Computed values

cobalt nickel silicide CoNi4Si10 in C2/m, monoclinic, uniaxial strain ε = +1.5% along [010] by PBE → volume per atom 13.3 Å^3/atom
HfMo5CN5 in P3m1 by r2SCAN → volume per atom 10.3 Å^3/atom
tantalum titanium tin selenide TaTi2SnSe8 in P2/m, monoclinic, external pressure of 2 GPa by r2SCAN+D3(BJ) → volume per atom 22.3 Å^3/atom
galena (PbS) in Fm-3m, +2.25% biaxial strain in the (001) plane by MS2 → volume per atom 27.2 Å^3/atom [measured: unstrained PbS (Fm-3m): volume 25.98 Å³/atom (200 K, diffraction)]
WAs2 (tungsten diarsenide) in C2/m, monoclinic, uniaxial strain ε = +3% along [100] by PET-OMat-S (machine-learned potential) → volume per atom 17.6 Å^3/atom
zinc blende gallium antimonide by vdW-DF-C09 → volume per atom 29.4 Å^3/atom
LaLuAl2O6 in P4/mmm by PBE → volume per atom 10.5 Å^3/atom
trigonal selenium in P3_221, trigonal, external pressure of 3 GPa by RPBE+D3 → volume per atom 23.6 Å^3/atom [measured: Se (P3121) at ambient pressure: volume 26.10 Å³/atom (diffraction)]